Ir2RhZn [#119]
functional: DFT (PBEsol)
volume: 14 Å³ per atom

ordered Hf0.5Ti0.5Ru [#225], ε_biax = -1.2% in the (001) plane
functional: mBEEF
calculated band gap: 0.0 eV

Pb3Ge3S2Se2Te2 [#8], keeping the Sn3Ge3S2Se2Te2 lattice
functional: GW (G0W0 from r²SCAN)
calculated band gap: 0.6 eV

Pd3TeS3Se2 [#156]
functional: r²SCAN+D3(BJ)
remark: without LO-TO splitting
top optical phonon: 282 cm⁻¹

LaYRhGe [#38]
functional: mBEEF
volume: 24 Å³ per atom

Ag2InSn3 [#42]
functional: DFT (r2SCAN)
remark: doubtful: the k-mesh, or the interpolation on it, may be too coarse
highest zone-centre vibration of the computed cell: 150.2 cm⁻¹

ordered Cd0.125Hg0.375Zn0.5Se [#156]
functional: DFT (PBEsol)
elastic constant C44: 17.07 GPa
Poisson's ratio (Hill average): 0.347
longitudinal speed of sound in a polycrystal: 3.531 km/s
transverse speed of sound in a polycrystal: 1.710 km/s
elastic Debye temperature: 194.6 K

CdIr2Sn2 [#164]
functional: MS0
volume: 19 Å³ per atom

CaAgLaGa [#216]
functional: vdW-DF-C09
volume: 25 Å³ per atom

half-Heusler NbIrGe
functional: DFT (r2SCAN)
volume: 18 Å³ per atom
measured: NbIrGe (Pnma): volume = 15.52 Å³/atom (diffraction)

β-LiAl, ε_biax = +1.5% in the (110) plane
functional: HSE12
calculated band gap: 0.0 eV
measured: unstrained LiAl (NaTl type, Fd-3m): band gap = 0 eV (metallic, no gap)

MnF2Cl2 [P2/c], at 4.5 GPa
functional: GW (G0W0 from HSE06)
calculated band gap: 3.1 eV

Hf2Nb3N4 [#164]
functional: DFT (PBEsol)
bulk modulus: 280 GPa

HfNbSn [I4mm]
functional: r²SCAN+SOC
volume: 20 Å³ per atom

ScZrSnN [P-6m2]
functional: SevenNet-0 (machine-learned potential)
volume: 17 Å³ per atom

HfTaAlC [P-6m2]
functional: DFT (r2SCAN)
resistivity from phonons at 300 K (in the basal plane): 25.38 μΩ cm
resistivity from phonons at 300 K (along c): 39.66 μΩ cm
electron-phonon coupling constant λ: 0.336
electrons' mean free path at 300 K: 7.798 nm

CO2 [P42/mnm], at 2 GPa
functional: rVV10
volume: 12 Å³ per atom
measured: CO2 (Pa-3) at ambient pressure: volume = 14.82 Å³/atom (150 K, diffraction)

ordered In0.5Ga1.5S2Te [#8]
functional: DFT (LDA)
remark: doubtful: it includes the strain energy of another functional's geometry
energy of mixing from Ga2S2Te and In2S2Te in the I41md structure: 0.266 meV/atom

zircon-type ScVO4 [I41/amd]
functional: DFT (LDA)
energy of formation: -3.2 eV per atom

Zn3NCl2I [#6]
functional: GLLB-SC
remark: doubtful
hole mass (harmonic mean over directions): 0.506 m_e

LaSO3Cl [#11]
functional: r²SCAN+D3(BJ)-ATM
energy of formation: -2.4 eV per atom

Zr2SnS6 [P-3m1]
functional: r²SCAN+rVV10
energy of formation: -1.5 eV per atom

In2Al5As4Sb3 [#160], keeping the Ga2Al5As4Sb3 lattice
functional: DFT (r2SCAN)
mean distance to the nearest neighbour: 2.488 Å
mean distance from the In site to its 4 nearest neighbours: 2.657 Å

pyrite-type SiO2 [#205]
functional: hybrid DFT (HSE06)
calculated band gap: 6.6 eV
measured: SiO2 (amorphous, fused silica): band gap = 9.0 eV (298 K)